Calculated properties

formula; symmetry; case; measured; theory; remark; result
InGaB2As4(010) surface; #1; 7.4 Å film; -; HSE06; -; calculated band gap 1.06 eV
CaIn3Bi2; C2/c; (001) surface, 13.2 Å film; -; WC; -; WF 3.80 eV
pyrite-type zinc peroxide; -; aluminum on the zinc site (Al(Zn)), 1 in 16; -; PET-OMat-S (machine-learned potential); -; substitution energy -3.49 eV
CuBiS2; Fdd2; (100) surface, 9.5 Å film; bulk CuBiS2 (Pnma): band gap 1.65 eV; HSE06; -; calculated band gap 1.54 eV
Sr2MgPoO6; #12; bismuth on the polonium site (Bi(Po)), 1 in 4; -; HSE06; doubtful: a hybrid seldom loses a moment, so this one has probably kept a false state from its start; "calculated widest band gap in the vicinity of the Fermi level 2.614 eV; calculated E_gap (HOMO-LUMO) 0.000 eV; total spin moment m_s of the cell 0.000 μ_B; maximum spin magnetic moment on a single atom 0.000 μ_B"
CaFe2Si2(101) surface; #139; 3.6 Å film; -; r²SCAN; -; "D(E) averaged from about 0.2 eV below to about 0.2 eV above E_F 0.660 states/eV per atom; maximum spin magnetic moment on a single atom 2.360 μ_B"
Pb8S5Se3; P2/m; neutral S vacancy (site 4 of 4), 32-atom cell; -; HSE06; -; calculated E_gap (HOMO-LUMO) 0.000 eV
MnCoPt2Ni2(001) surface; #10; 12.7 Å film; -; BEEF-vdW; -; "D(E) averaged from about 0.2 eV below to about 0.2 eV above E_F 0.836 states/eV per atom; DOS spin polarization near E_F -31.29 %; maximum spin magnetic moment on a single atom 3.533 μ_B"
Bi2Sb4STe8; Cm; sheet, 1 layer; -; r²SCAN+rVV10; -; EA 4.36 eV
Sc5InN6; #47; neutral scandium vacancy (V(Sc)) (site 2 of 3), 48-atom cell, from the pure elements; -; PET-OMat-S (machine-learned potential); -; formation energy E_f 8.89 eV
InGa2P2Sb(010) surface; #44; 6.2 Å film; -; HSE06; -; calculated band gap 0.00 eV
silica; #12; nitrogen on the oxygen site (N(O)) (site 2 of 8), 1 in 24; undoped SiO2 (quartz, P3121): band gap 9.0 eV (approximate); DD-RSH-CAM; doubtful; calculated widest band gap in the vicinity of the Fermi level 7.666 eV
clinopyroxene NaScGe2O6(001) surface; -; 8.0 Å film; -; LDA; -; EA 4.17 eV
Ba2PdSn3; #69; neutral barium vacancy (V(Ba)) (next to 4 Pd and 8 Sn), 24-atom cell; -; SCAN; -; D(E) averaged from about 0.4 eV below to about 0.4 eV above E_F 0.545 states/eV per atom
rubidium calcium fluoride(101) surface; #127; 14.5 Å film; -; PBEsol; -; E_surf 0.63 J/m2
Mg2NF; I41/amd; -; volume 11.00 Å³/atom (diffraction); PBEsol; -; cell volume per atom 10.9 Å³ per atom
La5PtZn4(101) surface; #123; 14.5 Å film; -; HSE06; doubtful: it includes the strain energy of another functional's geometry; E_surf 0.89 J/m2
LaTi2Rh2; I4/mmm; (100) surface, 4.3 Å film; -; HSE06; doubtful; D(E) averaged from about 0.2 eV below to about 0.2 eV above E_F 0.859 states/eV per atom
In4Bi3SbS8; R-3m; -; -; MACE-MPA-0 (machine-learned potential); doubtful: the cell and its end members may not have kept one structure; excess enthalpy over a mechanical mixture of R-3m InBiS2 and R-3m InSbS2 3.698 meV per atom
Al3B5N5P3; #8; two-dimensional structure, 2 layers; -; mTASK; -; m_e* 0.54 m0
AlHfNbO6; #102; neutral niobium vacancy (V(Nb)), 36-atom cell, from the pure elements; -; PET-OMat-S (machine-learned potential); -; formation energy E_f 15.50 eV
HAlSO5; #15; neutral aluminum vacancy (V(Al)), 32-atom cell; -; r²SCANh; -; "calculated widest band gap in the vicinity of the Fermi level 5.639 eV; calculated E_gap (HOMO-LUMO) 0.000 eV; total spin moment m_s of the cell 3 μ_B; maximum spin magnetic moment on a single atom 0.723 μ_B"
ordered WSe0.5Te1.5; #11; two-dimensional structure, 1 layer; -; LDA; doubtful; ionization energy 5.20 eV
Ta2WAl; #123; germanium on the aluminum site (Ge(Al)), 1 in 8; -; HSE06; -; substitution energy 0.13 eV